lithium strontium nickel oxide (LiSr₂NiO₆) in #166 | r²SCAN+U | mass density 4.90 g cm⁻³ | formation energy with respect to competing phases 217 meV per atom | density of states at the Fermi level 0.40 per eV per atom
cobalt fluoride (Co₃F₁₄) in #147 | r2SCAN | magnetic moment 0.41 μB per atom
WNi₃ intermetallic in #194 | r2SCAN | compression modulus 265 GPa
sodium cadmium chloride (Na₃Cd₂Cl₇) in #166 | vdW-DF3-opt2 | volume per atom 25.9 Å^3/atom
cesium lithium mercury selenide (CsLiHgSe₂) in #119 | r2SCAN | mass density 5.73 g cm⁻³ | formation energy with respect to competing phases -26 meV per atom | cohesive energy per atom 2.61 eV per atom
Li4BiS2Cl3 in R-3m | PBEsol, harmonic | lowest Γ-point optical phonon frequency (PBEsol, negative if imaginary) 27 cm⁻¹ | highest zone-centre vibrational frequency in PBEsol neglecting LO–TO splitting 364 cm⁻¹ | lowest phonon frequency at cell-doubling q-points (PBEsol, negative if imaginary) 11 cm⁻¹ | most negative imaginary-mode wavenumber calculated with the PBEsol functional (0 if none) 0 cm⁻¹ | maximum lattice vibrational frequency at the PBEsol level 369 cm⁻¹ | average phonon frequency (PBEsol) 171 cm⁻¹
mixed-valence perovskite AuCl₃Cs | r²SCAN with spin-orbit coupling | r²SCAN spin-splitting energy ΔE at the VBM 0.000 meV | Rashba parameter at the VBM (r2SCAN) 0.00 eV Å | CB-edge spin splitting Δ_c from r2SCAN 0.000 meV | r2SCAN Rashba coefficient α_R at the CBM 0.00 eV Å | valley splitting Δ_v of the valence band edge at the r²SCAN level 0.000 meV
CaCl2-type O₂Pt | r²SCAN+rVV10 | magnetic moment 0.00 μB per atom
zinc nickel iron oxide (ZnNiFe₄O₈) in #160 | r2SCAN | formation energy -1.60 eV per atom
molybdenum nitride (MoN) in #166 | r2SCAN | shear modulus 181.1 GPa | Young's modulus of elasticity 466 GPa; vs measured: MoN (P63mc): shear modulus = 190 GPa (ultrasonic sound velocities)
calcium mercury chloride (CaHg₂Cl₆) in #58 | r²SCAN+rVV10 | formation energy -1.45 eV per atom
sodium chromium chloride (Na₇Cr₂Cl₁₁) in #5 | r²SCAN+U | volume per atom 23.9 Å^3/atom
strontium calcium selenide (SrCaSe₂) in #166 | r²SCAN+rVV10 | volume per atom 28.0 Å^3/atom
Mg₄NiCd intermetallic in #216 | the learned potential PET-OMATPES, at its own relaxed structure and not DFT's | MLIP-relaxed volume 19.31 Å^3/atom | formation energy from a machine learning potential at its own optimized geometries -0.075 eV per atom | machine-learned force field energy above the hull of competing phases at MLFF-optimised geometries 31 meV per atom
magnesium ruthenium iridium silicide (Mg₂Ru₄IrSi₃) in #160 | r2SCAN | compression modulus 227 GPa
chromium niobium nitride (CrNbN₂) in #187, spin-unpolarized | PBE | volume per atom 9.6 Å^3/atom
FOTl in #186 | optB86b-vdW | mass density 8.93 g cm⁻³ | formation energy with respect to competing phases 104 meV per atom; vs measured: FOTl (cubic, I213): density = 9.9 g/cm³
rock-salt CaO in #225 | r2SCAN | volume per atom 13.8 Å^3/atom; vs measured: volume = 13.91 Å³/atom (diffraction)
zinc manganese palladium oxide (Zn₂MnPd₂O₈) in #12 | r²SCAN+rVV10 | maximum local magnetic moment 2.52 μB | magnetization 0.00 T | energy change from FM to the most stable non-FM ordering -1 meV per magnetic atom
RbCdCl3 in Pnma | PBE | volume per atom 29.1 Å^3/atom; vs measured: volume = 26.90 Å³/atom (diffraction)
KNi2BiTe in I4mm | r²SCAN+rVV10 (remark: the magnetic order is undecided) | magnetic moment 0.22 μB per atom
FeNi₆Ga intermetallic in #123 | r2SCAN | maximum local magnetic moment 3.19 μB | magnetization 0.85 T | magnitude of the spin polarisation P at the Fermi energy 50 % | energy change from FM to the most stable non-FM ordering 37 meV per magnetic atom
iron cobalt silicide (Fe₃Co₄Si) in #129 | r2SCAN | volume per atom 11.2 Å^3/atom
scandium aluminum oxide (Sc₃AlO₆) in #148 | PBE | magnetic moment 0.00 μB per atom